compound	symmetry	theory	result	experimental value
Zn8BN	P3m1, no. 156	r²SCAN	average volume per atom 14.5 A^3/atom	-
epsilon-Cd(IO3)2	-	HSE06	computed energy band gap 4.72 eV	-
RbPdH2	P4/mmm, no. 123	r²SCAN	ρ 5.22 g/cm^3; energy relative to the most stable decomposition products 69 meV per atom; cohesive energy 2.62 eV/atom; electronic density of states at the Fermi level N(E_F) 0.11 per eV per atom	-
CuAuSn2	P-3m1	r²SCAN	ρ 9.99 g/cm^3; energy relative to the most stable decomposition products -15 meV per atom; electronic density of states at the Fermi level N(E_F) 0.30 per eV per atom	-
Li2Si3B2O10	P3121, no. 152	PBE0	computed energy band gap 8.34 eV	-
Sn4As3	R-3m, no. 166	r²SCAN	r2SCAN superconducting coherence length in the clean limit 950 nm; London magnetic penetration depth of the defect-free crystal from r2SCAN 49 nm; r2SCAN product λ⟨ω²⟩ of EPC constant and mean square phonon frequency 94 meV²; logarithmic average phonon frequency ω_log in r2SCAN 11.5 meV	-
Na2O2	P63/mmc, no. 194	r²SCAN	ρ 2.65 g/cm^3; energy relative to the most stable decomposition products 15 meV per atom; cohesive energy 3.14 eV/atom	Na2O2 (hexagonal, P-62m): density 2.6 g/cm³
SmCo2B2	I4/mmm, no. 139	r²SCAN	formation energy per atom -0.49 eV/atom	-
K4SCl2	R-3m, no. 166	r²SCAN+rVV10	ρ 1.71 g/cm^3; energy relative to the most stable decomposition products 82 meV per atom; cohesive energy 3.11 eV/atom	-
ThAg2	P6/mmm	isotropic Eliashberg theory in PBEsol	superconducting critical temperature T_c from the isotropic Eliashberg equations 0.0 K	-
ScZrON	P4/mmm	r²SCAN	net spin moment 0.00 Bohr magnetons per atom	-
ScOI	Pmmn, no. 59	PBEsol, on the structure from r²SCAN+D4, of the electrons alone	n_PBEsol 2.218; birefringence Δn calculated with PBEsol 0.402	-
LaCuP	P-6m2, no. 187	r²SCAN+rVV10	average volume per atom 19.9 A^3/atom	-
RbNdO2	R-3m, no. 166	self-consistent phonons (a learned potential corrected by PBEsol, on DFT's structure as the potential relaxed it when warm)	vibrational free energy at 300 K (SCPH, PBEsol-corrected ML potential) -6.6 meV per atom; atomic volume at 300 K from SCPH with a PBEsol-corrected machine-learning potential 18.73 A^3/atom; anharmonicity metric σ_A (SCPH, T = 300 K, relaxed with an MLFF corrected to the PBEsol level) 0.26	volume 18.70 Å³/atom (diffraction)
NaCuSb	F-43m, no. 216	r²SCAN	net spin moment 0.00 Bohr magnetons per atom	-
Ba2AgF7	P-1, no. 2	G0W0@r²SCAN	computed minimum direct gap minus fundamental gap from G0W0, excluding exciton binding 0.02 eV	-
Mg3InAs3	C2221, no. 20	r²SCAN	ρ 3.88 g/cm^3; energy relative to the most stable decomposition products 84 meV per atom; cohesive energy 2.90 eV/atom	-
AgCN	R3m, no. 160	r²SCAN	static dielectric constant κ 4.9	static permittivity 5.6 (293 K, at 10 kHz)
CaNiCu3Al	Amm2, no. 38	r²SCAN	net spin moment 0.00 Bohr magnetons per atom	-
BaBi2	Fd-3m, no. 227	r²SCAN	average volume per atom 36.6 A^3/atom	-
Pd2PtCd	P4/mmm, no. 123	r²SCAN, from the Fermi surface	average plasma frequency ω_p 6.15 eV	-
PbGeF6	R-3m, no. 166	r²SCAN+rVV10	average volume per atom 12.5 A^3/atom	-
LiBeP	P4/nmm, no. 129	HSE06	computed smallest valence-to-conduction band separation at the same k-point 2.23 eV	-
SrCu2Sn2	C2/m, no. 12	r²SCAN	solar absorption efficiency of a flat surface 46 %; Q_LSP (−ε′/ε″) at 532 nm 0.00; R at 532 nm 49 %; light transmittance τ_v of a layer of thickness 10 nm under daylight illumination 28 %	-